Computed values

crystal  symmetry  theory  atomic volume [Å3/atom]  lab value
Sr3Fe2SnO9  P-3m1  HSE06  12.0  -
TaHf2S4Se2  Cm  r2SCAN+D3(BJ)  22.2  -
Au2Ag3  R-3m  EAM (force field)  16.8  -
Pb4S2SeTe  R-3m  HSE06  29.1  -
YAlO3  Pmc21  r2SCAN  10.9  YAlO3 (P63/mmc): volume 12.34 Å³/atom (diffraction)
Mg4ZrAg5  P4/mmm  SevenNet-l3i5 (machine-learned potential)  18.8  -
Ba3CaRh8In4  R-3m  r2SCAN  25.2  -
Be2In4SiGeN8  Amm2  r2SCAN  12.0  -
Zr2Nb2C3  C2/m  PBEsol  13.5  -
TaCo  P63/mmc  PBEsol  13.7  -
Ti3CrN4  Cmmm  PBEsol  9.0  -
AgSn  I4/m  PBEsol  21.9  -